First-principles data

rock-salt ZrN (space group Fm-3m); DFT-PBEsol; V/N: 11.8 Å3/atom; vs measured: volume 11.99 Å³/atom (diffraction)
Li4CuNCl2 (space group Immm); DFT-PBEsol; V/N: 15.3 Å3/atom
Hg3 N2 V12 Zn1 (space group I4mm); DFT-r2SCAN; V/N: 13.3 Å3/atom
Ca1 Ge1 Sr1 (space group P-62m); DFT-PBEsol; V/N: 29.7 Å3/atom; vs measured: Ca1 Ge1 Sr1 (Pnma): volume 30.77 Å³/atom (diffraction)